First-principles data

Formula  Symmetry  Case  Theory  Remark  Result  experimental value
O3 Pd1 Sr2  No. 71  +1% uniaxial strain along [001]  DFT (PBEsol)  -  cell volume per atom 14.9 Å³/atom  unstrained O3 Pd1 Sr2 (Immm): volume = 15.10 Å³/atom (diffraction)
Ba1 Br1 P1 Pb1  No. 25  -  LAK  -  theoretical direct band gap 1.173 eV  -
RbBiRu2O6  P4/mmm  -  MACE-MPA-0 (machine-learned potential)  -  wavenumber of the lowest-lying optical phonon at the Brillouin zone centre (negative if imaginary) -103.0 1/cm  -
Cr1 Hf1 N2  No. 174  -  MS2  -  theoretical direct band gap 0.435 eV  -
Al6PAs5  Cm  -  GFN1-xTB (tight binding)  -  elastic-constant Debye temperature T$_{D}$ 339.3 K  -
MgZn4O5  P3m1  -1% biaxial strain in the (0001) plane  rigid-ion Morse (force field)  -  cell volume per atom 11.6 Å³/atom  -
Al5 Ga1 P6  No. 157  +0.8% biaxial strain in the (0001) plane  r2SCAN+D3(BJ)-ATM  without LO-TO splitting  highest optical phonon frequency at Γ 437 1/cm  -
O5 W1 Zr1  No. 107  -  DFT (PBE)  doubtful  m$_{h}$* (harmonic average over directions) 1.630 m0  -
MoAl5  R-3c  -  DFT (PBE)  -  cell volume per atom 15.5 Å³/atom  volume = 15.47 Å³/atom (diffraction)
ordered Mg$_{0.5}$Zn$_{0.5}$Se  No. 160  -  revPBE  -  cell volume per atom 26.5 Å³/atom  -
ZnCu  Pmma  -  DFT (PBEsol)  -  theoretical band gap 0.00 eV  ZnCu (Pm-3m): band gap = 0 eV (metallic, no gap)
BiSbSe2Te  -  sheet, +0.75% biaxial strain in its plane  DFT (PBEsol)  -  E$_{strain}$ 0.811 meV per atom; avg. in-plane σ$_{2D}$ (tension > 0) 0.603 N/m  -
Sr2OI2  Cmmm  -  DFT (PBE)  doubtful  m$_{h}$* (harmonic average over directions) 0.570 m0  -
Na1 O9 W3  No. 191  -  DFT-LDA  -  DOS near E$_{F}$ (about ±0.4 eV) 0.143 states/eV per atom  -
Al8As7Sb  Pm  -1% biaxial strain in the (001) plane  DFT (PBEsol)  doubtful  total (electronic + ionic) dielectric constant 11.8  -
Cs1 Na1 Nb1 Se2  No. 156  -  r2SCAN meta-GGA  -  DOS near E$_{F}$ (about ±0.2 eV) 0.516 states/eV per atom  -
indium(III) phosphide (InP)  No. 166  -  DFT (PBE)  -  single-crystal elastic constant C33 131.3 GPa; single-crystal elastic constant C44 25.57 GPa  -
tetragonal hafnium dioxide  -  -3.6% biaxial strain in the (100) plane  DFT-LDA  -  wavenumber of the lowest-lying optical phonon at the Brillouin zone centre (negative if imaginary) 98.68 1/cm  -
Co1 Fe2 Ni2 Pt3  No. 25  +1% biaxial strain in the (001) plane  DFT (PBEsol)  -  cell volume per atom 12.7 Å³/atom  -
Cd3 S1 Te2  No. 139  -  r2SCAN meta-GGA  -  cell volume per atom 26.0 Å³/atom  -
Ge3 Sb4  No. 220  -  PBE+D2  doubtful: it includes the strain energy of another functional's geometry  formation energy 0.23 eV per atom  -
K1 O6 Pb2 Sc1  No. 38  -  SevenNet-l3i5 (machine-learned potential)  without LO-TO splitting  highest optical phonon frequency at Γ 589 1/cm  -
ordered Mg$_{0.25}$Zn$_{0.75}$O  No. 38  -  PBE+D3(BJ)  -  theoretical direct band gap 1.332 eV  Mg0.25Zn0.75O (alloy, P63mc): band gap = 3.83 eV (film, optical absorption)
Li1 Mn1 O4 Sn1  No. 26  spins alternating (001) planes  revTPSS  -  magnetization M 0.00 μB per atom  -
C1 Co4 Mn4 N1  No. 123  at 1.5 GPa  r2SCAN meta-GGA  -  theoretical band gap 0.00 eV  -
ordered Na$_{0.25}$Li$_{0.75}$H  No. 47  -1.5% biaxial strain in the (100) plane  SevenNet-0+D3(BJ) (machine-learned potential)  -  cell volume per atom 8.4 Å³/atom  -
ordered In$_{0.75}$Ga$_{0.25}$Te  No. 97  -  DFT-LDA  -  cell volume per atom 28.6 Å³/atom  -
ZrSnSe4  -  sheet  DFT (PBE)  -  workfunction 5.89 eV  -
ordered Sc$_{0.5}$In$_{0.5}$N  No. 166  -  DFT (PBEsol)  -  cell volume per atom 12.0 Å³/atom  -
ordered Si$_{0.5}$Ge$_{0.5}$  No. 44  -2.25% biaxial strain in the (100) plane  DFT (PBE)  -  theoretical direct band gap 0.904 eV  -
As3 Cd2 Cs5  No. 139  -  DFT (PBEsol)  -  cell volume per atom 34.7 Å³/atom  -
4H-silicon carbide  No. 186  +0.8% uniaxial strain along [1-100]  GFN1-xTB (tight binding)  -  cell volume per atom 11.3 Å³/atom  unstrained SiC (R3m): volume = 10.33 Å³/atom (diffraction)